Simulation summary

At the LAK level, NaAlGe (P4/nmm) shows a theoretical energy band gap of 0.00 eV.
When InGaO3 (P63/mmc) is measured, the volume is 11.42 Å³/atom (diffraction). At the rev-vdW-DF2 level, hexagonal InGaO3 (P6_3/mmc) shows an atomic volume of 11.8 Å³/atom.
At the BLYP level, Rb3Nb2AsSe11 (Cc) (remark: it relaxed far from the starting structure) shows a theoretical energy band gap of 1.21 eV.
When CaNb2O6 (Pbcn) is measured, the volume is 12.41 Å³/atom (diffraction). According to RPBE, fersmite (CaNb2O6) has an atomic volume of 13.5 Å³/atom.